DFT results

Q: What does PBE+D3(BJ) give for WIrO4 (space group P-6m2)?
A: The electronic density of states near the Fermi level (within about 0.2 eV) is 0.969 states/eV per atom.

Task: estimate the PBE result for a sheet of ordered GeS0.5Se0.5.
Answer: average in-plane Young's modulus Y_2D 23.23 N/m

Task: estimate the PBE result for SiO2 (space group C2).
Answer: calculated smallest valence-to-conduction band gap at the same k-point 5.748 eV
Experiment gives SiO2 (P42/mnm) an optical gap of 8.75 eV (single crystal, 290 K, optical absorption threshold).

Q: What does GFN1-xTB (tight binding) give for ordered Si2.5Ge0.5N4 (space group Pm) (uniaxial strain ε = +2.4% along [010])?
A: The m_h* (harmonic average over directions) is 1.827 m_0, the strain energy is 6.206 meV per atom and the uniaxial normal stress (compression negative) is 7.158 GPa.

Q: What does r2SCAN give for In2AlAs3 (space group I-4m2) ((110) biaxial strain, ε = -1.2%) (remark: without LO-TO splitting)?
A: The highest Γ-point phonon frequency is 351 1/cm.

Q: What does MACE-MPA-0 (machine-learned potential) give for KBiCrO3 (space group Imm2) (remark: doubtful: it relaxed to a cell whose proportions differ from the given one's by over 8%)?
A: The wavenumber of the lowest-lying optical phonon at the Brillouin zone centre (negative if imaginary) is -205.6 1/cm.

Q: What does LDA give for ThNi2 (space group Fd-3m)?
A: The electronic density of states near the Fermi level (within about 0.2 eV) is 0.934 states/eV per atom.

Task: estimate the SevenNet-l3i5 (machine-learned potential) result for Ba2ZrSnO6 (space group P4/mmm) (on the lattice of Pb2ZrSnO6).
Answer: bulk modulus K 173 GPa

Q: What does PBE give for A-type La2O3 (uniaxial strain ε = +1% along [0001])?
A: The strain energy is 0.404 meV per atom and the uniaxial normal stress (compression negative) is 0.915 GPa.

Task: estimate the PBEsol result for FeCoMnNi (space group Pmmm) (at the lattice parameters of FeCoPtNi).
Answer: average nearest-neighbor distance ⟨d_NN⟩ 2.543 Å and ⟨d⟩ from the Mn site to its 12 NNs 2.564 Å

Q: What does GFN1-xTB (tight binding) give for ordered Si0.5Ge0.5 (space group Fmmm) (remark: without LO-TO splitting)?
A: The highest Γ-point phonon frequency is 442 1/cm.
In experiments on Si0.5Ge0.5 (diamond-type random alloy, Fd-3m), the highest zone-centre phonon is 490 cm⁻¹ (film, 300 K, Raman scattering).

Task: estimate the PBE result for body-centered cubic Mg.
Answer: electronic density of states near the Fermi level (within about 0.2 eV) 0.429 states/eV per atom, stiffness matrix element C11 35.01 GPa, stiffness matrix element C12 36.58 GPa and stiffness matrix element C44 30.70 GPa